{"formula": "Cs2CuF4", "sg": "P2_1/c, #14", "xc": "r²SCAN+rVV10", "mean atomic volume [Å3/atom]": 20.7}
{"formula": "LiCuCoF6", "sg": "Pc, #7", "xc": "r²SCAN+U", "mean atomic volume [Å3/atom]": 13.8}
{"formula": "Lu6MnBi2", "sg": "P-62m, #189", "xc": "r2SCAN", "mean atomic volume [Å3/atom]": 26.6}
{"formula": "CoBeSi", "sg": "I4mm, #107", "xc": "r2SCAN", "mean atomic volume [Å3/atom]": 9.7}
{"formula": "MgNbO3", "sg": "P-1", "xc": "r2SCAN", "mean atomic volume [Å3/atom]": 11.1}
{"formula": "Gd3PtAl5", "sg": "P-62m, #189", "xc": "r2SCAN", "mean atomic volume [Å3/atom]": 21.0}
{"formula": "Mn4Fe2Zn", "sg": "I4/mmm", "xc": "r2SCAN", "mean atomic volume [Å3/atom]": 13.4}
{"formula": "zinc-blende palladium hydride", "xc": "PBEsol", "mean atomic volume [Å3/atom]": 9.1, "experimental value": "PdH (Fm-3m): volume 8.52 Å³/atom (diffraction)"}